We ran DFT (PBEsol) on ordered SrGe0.5Si0.5N2 (space group I-4, No. 82) and found that its mean atomic volume is 13.6 A^3/atom.
We ran DFT (PBEsol) on Ca2LaTaO6 (space group R-3, No. 148) and found that its mean atomic volume is 14.2 A^3/atom.
We ran hybrid DFT (HSE06) on W2N (ditungsten nitride) (space group P63/mmc, No. 194) and found that its mean atomic volume is 12.0 A^3/atom.
When TaRu5Si4 (space group P4/mmm) is calculated with DFT (r2SCAN), the mean atomic volume is 13.0 A^3/atom.
We ran rSCAN on ordered Sc0.5In0.5N (space group P-4m2, No. 115) (-0.75% strain applied along the [001] axis) and found that its mean atomic volume is 15.0 A^3/atom.
When CsTiO6I (space group P312) is calculated with DFT (LDA), the mean atomic volume is 17.1 A^3/atom.
When La2MnO4 (space group I4/mmm) is calculated with hybrid DFT (HSE06), the mean atomic volume is 14.4 A^3/atom.
We ran DFT (PBEsol) on RbPbTlBr6 (space group P312, No. 149) (+1.5% isotropic strain within the (11-20) plane) and found that its mean atomic volume is 40.0 A^3/atom.
When tetragonal barium tungsten oxide is calculated with hybrid DFT (HSE06), the mean atomic volume is 17.0 A^3/atom.
When Ga3AsSb2 (space group P3m1, No. 156) (under 6 GPa pressure) is calculated with HISS+SOC, the mean atomic volume is 24.4 A^3/atom.
We ran DFT (LDA) on Sc2NiZn (space group P4/mmm, No. 123) and found that its mean atomic volume is 15.9 A^3/atom.
When NaMgP (space group P4/nmm) is calculated with DFT (PBEsol), the mean atomic volume is 21.1 A^3/atom.
When NaLiCdO2 (space group C2/m, No. 12) (+2.25% isotropic strain within the (001) plane) is calculated with MACE-MPA-0 (machine-learned potential), the mean atomic volume is 14.2 A^3/atom.
In the lab, Al2Se3 (Cc) shows a volume of 24.63 Å³/atom (diffraction). When Al2Se3 (aluminium selenide) (space group Cm, No. 8) is calculated with r²SCAN+D3(BJ), the mean atomic volume is 22.8 A^3/atom.
When PdPtNi2GeSi (space group P4mm) is calculated with hybrid DFT (HSE06), the mean atomic volume is 12.9 A^3/atom.
Experimentally, SrSiN2 (P21/c) has a volume of 13.81 Å³/atom (diffraction). When SrSiN2 (space group I-42d, No. 122) is calculated with WC, the mean atomic volume is 13.1 A^3/atom.
When zinc-blende magnesium selenide is calculated with r²SCAN+D3(BJ), the mean atomic volume is 25.9 A^3/atom.
When unstrained Ni3Sn (P63/mmc) is measured, the volume is 12.89 Å³/atom (diffraction). We ran hybrid DFT (HSE06) on hexagonal Ni3Sn (-0.8% isotropic strain within the (10-10) plane) and found that its mean atomic volume is 12.4 A^3/atom.
We ran DFT (PBEsol) on LuMoO4Br (space group P-1, No. 2) (+0.8% strain applied along the [001] axis) and found that its mean atomic volume is 17.0 A^3/atom.
When Mn2VAl3 (space group P4/mmm, No. 123) is calculated with DFT (r2SCAN), the mean atomic volume is 13.7 A^3/atom.
When monoclinic Cu2GeS3 (space group Cc) (+1.5% biaxial strain in the (001) plane) is calculated with DFT (PBEsol), the mean atomic volume is 18.3 A^3/atom.
When KAlSbH (space group R3m, No. 160) (-2% isotropic strain within the (0001) plane) is calculated with WC, the mean atomic volume is 24.9 A^3/atom.
When CsRb2NbSe3Te (space group Cm, No. 8) (+1% strain applied along the [010] axis) is calculated with hybrid DFT (HSE06), the mean atomic volume is 40.9 A^3/atom.
We ran hybrid DFT (HSE06) on Ti2CoIr3 (space group R-3m, No. 166) (remark: doubtful: the cells may be in different spin or electronic states, so their differences needn't come from the stated change) and found that its mean atomic volume is 14.5 A^3/atom.
We ran PET-OMat-S (machine-learned potential) on ordered Cd0.125Hg0.5Zn0.375Te (space group R3m, No. 160) and found that its mean atomic volume is 34.0 A^3/atom.
When VW2NbSi8 (space group P4/mmm, No. 123) is calculated with hybrid DFT (HSE06), the mean atomic volume is 13.4 A^3/atom.
As measured, MoN (P63mc) has a volume of 10.01 Å³/atom (diffraction). We ran PET-MAD-S 1.6 (machine-learned potential) on MoN (space group P63/mmc) and found that its mean atomic volume is 10.0 A^3/atom.
When Ti6Mn3Al2Tl (space group Cmmm, No. 65) is calculated with hybrid DFT (HSE06), the mean atomic volume is 15.0 A^3/atom.
When ZrCu2Ni2Ga (space group Imm2, No. 44) (+0.5% isotropic strain within the (001) plane) is calculated with DFT (PBEsol), the mean atomic volume is 13.1 A^3/atom.
We ran DFT (r2SCAN) on ordered Ga0.5Al0.5N (space group Pmmn, No. 59) (under 8 GPa pressure) and found that its mean atomic volume is 8.6 A^3/atom.
We ran MACE-MPA-0 (machine-learned potential) on LaIr2Al2 (space group I4/mmm, No. 139) and found that its mean atomic volume is 19.2 A^3/atom.
We ran HSEsol on Ti3Mo2Al (space group P4/mmm, No. 123) and found that its mean atomic volume is 15.6 A^3/atom.